{"formula": "YAH (yttrium monoaluminate)", "xc": "r²SCAN+D4", "lattice parameter along the a axis [angstrom]": 3.447, "lattice parameter c [angstrom]": 11.349, "lab value": "a = 3.68, c = 10.52 Å (diffraction)"}
{"formula": "defect chalcopyrite mercury selenogallate", "sg": "I-4, tetragonal", "xc": "PBE+D3", "formation enthalpy [eV per atom]": -0.49}
{"formula": "cubic barium metatitanate", "xc": "PBE0", "mean atomic volume [Å³ per atom]": 12.6, "lab value": "volume = 12.87 Å³/atom (diffraction)"}
{"formula": "rock-salt strontium monoxide", "xc": "LAK", "K_0 [GPa]": 94, "lab value": "bulk modulus = 91.2 GPa (adiabatic)"}
{"formula": "MoPt", "sg": "Pmma", "xc": "B3LYP", "mean atomic volume [Å³ per atom]": 15.6}
{"formula": "Ba2SmInTe5", "sg": "Cmc21", "xc": "r²SCAN0", "remark": "4f levels left out", "calculated E_gap [eV]": 2.28}
{"formula": "cubic strontium difluoride", "xc": "rVV10", "lattice parameter along the a axis [angstrom]": 5.825, "lab value": "a = 5.8 Å (300 K)"}
{"formula": "farringtonite (magnesium orthophosphate)", "xc": "PBE+D3", "formation enthalpy [eV per atom]": -2.66, "lab value": "formation enthalpy = -3780.7 kJ/mol (farringtonite, 298 K)"}
{"formula": "KSi2P3", "sg": "C2/c", "xc": "optB88-vdW", "lattice parameter along the a axis [angstrom]": 10.211, "cell parameter along the b axis [angstrom]": 10.211, "lattice parameter c [angstrom]": 21.047, "β angle [deg]": 96.97}
{"formula": "alpha-titanium aluminium carbide 312", "xc": "vdW-DF-cx", "shear modulus (isotropic average) [GPa]": 133, "isotropic Young's modulus [GPa]": 315, "effective isotropic Poisson ratio": 0.184, "C11 [GPa]": 369, "C12 [GPa]": 79.7, "C13 [GPa]": 74.5, "lab value": "shear modulus = 124 GPa, Young's modulus = 297 GPa, Poisson's ratio = 0.2 (295 K, pulse-echo ultrasound)"}
{"formula": "Hg7InS6Cl5", "sg": "P-1, triclinic", "xc": "r²SCAN0", "lattice parameter along the a axis [angstrom]": 7.469, "cell parameter along the b axis [angstrom]": 10.660, "lattice parameter c [angstrom]": 13.899, "lattice angle α [deg]": 109.69, "β angle [deg]": 105.81, "unit cell angle ∠(a, b) [deg]": 93.11}
{"formula": "chalcopyrite ZnSnP2", "sg": "I-42d", "xc": "B3LYP", "remark": "the highest polar mode's", "Γ-point TO mode frequency [1/cm]": 345}
{"formula": "MnNi", "sg": "P4/mmm, tetragonal", "xc": "MS2", "lattice parameter along the a axis [angstrom]": 2.560, "lattice parameter c [angstrom]": 3.519, "lab value": "a = 2.6, c = 3.55 Å (L1_0, small primitive tetragonal cell)"}
{"formula": "K2Mn(SO4)2·2H2O", "sg": "P-1, triclinic", "xc": "r²SCAN+D3", "remark": "D3 may have made this false; in its own antiferromagnetic order", "magnetization M [μB per atom]": 0.00}
{"formula": "Tl2Hg3Se4", "sg": "C2/c, monoclinic", "xc": "r²SCANh", "formation enthalpy [eV per atom]": -0.37}
{"formula": "In4Se3 (tetraindium triselenide)", "sg": "Pnnm, orthorhombic", "xc": "revPBE+D3", "lattice parameter along the a axis [angstrom]": 12.284, "cell parameter along the b axis [angstrom]": 15.021, "lattice parameter c [angstrom]": 4.117, "lab value": "a = 15.287, b = 12.306, c = 4.08 Å (powder X-ray diffraction, on the paper's own axes)"}
{"formula": "Mg3Al2Si3O12", "sg": "Ia-3d", "xc": "BLYP", "K_0 [GPa]": 143, "lab value": "bulk modulus = 172.8 GPa (295 K, Voigt-Reuss-Hill average of measured elastic constants)"}
{"formula": "rock-salt AgCl", "sg": "Fm-3m", "case": "on the r2SCAN structure", "xc": "RPA", "K_0 [GPa]": 51, "lab value": "bulk modulus = 46.3 GPa (230 K, derived from single-crystal elastic constants)"}
{"formula": "K2Zn(CN)4", "sg": "Fd-3m", "xc": "DFT (PBEsol)", "C33 [GPa]": 26.0, "C44 [GPa]": 3.8, "C66 [GPa]": 3.8}
{"formula": "Mn2SiO4 (dimanganese silicate)", "sg": "Pnma, orthorhombic", "xc": "rVV10", "spin moment per Mn atom [μ_B]": 3.96, "lab value": "ordered moment = 2.56 μB (tephroite, single crystal, for Mn, 20 K, M1 site, antiferromagnetic component, in applied magnetic field, polarized neutron diffraction)"}
{"formula": "Fe2BP3O12", "sg": "P63/m", "xc": "vdW-DF2", "mean atomic volume [Å³ per atom]": 12.2, "lab value": "volume = 11.52 Å³/atom (293 K, diffraction)"}
{"formula": "pyrite ferrous disulfide", "xc": "r²SCAN+rVV10", "shear modulus (isotropic average) [GPa]": 149, "isotropic Young's modulus [GPa]": 342, "effective isotropic Poisson ratio": 0.148, "C11 [GPa]": 422, "C12 [GPa]": 31.8, "C13 [GPa]": 31.8, "lab value": "shear modulus = 132.5 GPa (pyrite), Young's modulus = 286.8 GPa (pyrite, 298 K, average value), Poisson's ratio = 0.137 (pyrite), C11 = 360.9 GPa (pyrite, single crystal, approximate, bending and torsion), C12 = 31 GPa (single crystal, ultrasonic)"}
{"formula": "α-trimagnesium dibismuthide", "sg": "P-3m1, trigonal", "xc": "r²SCANh", "formation enthalpy [eV per atom]": -0.35, "lab value": "formation enthalpy = -36.5 kcal/mol"}
{"formula": "CaFe4Sb12", "sg": "Im-3, cubic", "xc": "PBE+D3", "mean atomic volume [Å³ per atom]": 22.0}